Simulation summary

Formula  Space group  Case  Method  Remark  Result  observed
GeO2  Pbcn  -  r2SCAN  -  theoretical density 6.27 g/cm3; E_coh 4.99 eV per atom  GeO2 (phase not stated): density 4.228 g/cm³ (given as specific gravity); GeO2 (tetragonal, P42/mnm): cohesive energy 4.9919 eV per atom (0 K)
Si2Te3  #8  temperature: 300  derived from AMSET without the carriers' screening of phonons (r²SCAN's bands fitted to HSE06's, with spin-orbit coupling), and from the phonons' Boltzmann equation (r²SCAN+rVV10)  -  ZT_max (n-type, T = 600 K, κph scaled from 300 K) 0.98  -
WSi4As2P4  P-6m2  temperature: 300  Boltzmann equation in r²SCAN+rVV10  -  r2SCAN+vdW average phonon linewidth-to-frequency ratio at room temperature 0.3 %; fraction of the phonon thermal conductivity carried by interband tunneling at room temperature (r2SCAN BTE) 0.04 %  -
Sc2NiCu  Fm-3m  (211) surface, no spin  r²SCAN+rVV10  -  specific surface energy 1.8 J/m^2  -
Pd2Te3  #194  -  rev-vdW-DF2  -  calculated bandgap energy 0.0 eV  -
Ru4ZrSc3  #229  -  SCAN  -  E_form -0.7 eV per atom  -
Cr2MgO4  #227  temperature: 600  HSE06  without scattering by spins  BTE-calculated κ_latt in the direction of easiest heat flow at 600 K (DFT-HSE06) 24.56 W/mK; average isotopically pure lattice thermal conductivity at 600 K (BTE, HSE06) 24.89 W/mK; HSE06 lattice thermal conductivity in the a direction at 600 K from the phonon BTE 24.56 W/mK; b-axis lattice thermal conductivity at 600 K (HSE06, phonon BTE) 24.56 W/mK; lattice thermal conductivity along the c axis at 600 K (BTE, HSE06) 24.56 W/mK  -
NbOCl  R3m  -  G0W0 with spin-orbit coupling  -  calculated bandgap energy 1.2 eV  -
BeHf2B3  #187  spin-orbit: if heavy  the Boltzmann equation for a metal (on r²SCAN's electron-phonon coupling, with PBEsol's spin-orbit correction)  -  ρph(300 K) 8.14 uOhm cm; phonon-limited resistivity at room temperature along the most conductive direction (r2SCAN, with any spin-orbit correction) 7.97 uOhm cm; r2SCAN electrical resistivity anisotropy ratio (max/min, including any SOC correction) 1.07; electron mean free path λ at room temperature (r2SCAN, with any SOC correction) 13.8 nm; r2SCAN Drude scattering time τ of electrons at room temperature, including any SOC correction 16.4 fs; r2SCAN resistivity of a square wire of width 8 nm at room temperature, including any spin-orbit correction 19.5 uOhm cm  -
SnAs2  #58  (1 0 1) surface  r2SCAN  -  specific surface energy 0.3 J/m^2  -
SnSe2  #227  -  r2SCAN  -  average volume per atom 27 Å3/atom  SnSe2 (P-3m1): volume 25.64 Å³/atom (diffraction)
BeGeF6  #148  -  r2SCAN  -  E_form -2.9 eV per atom  -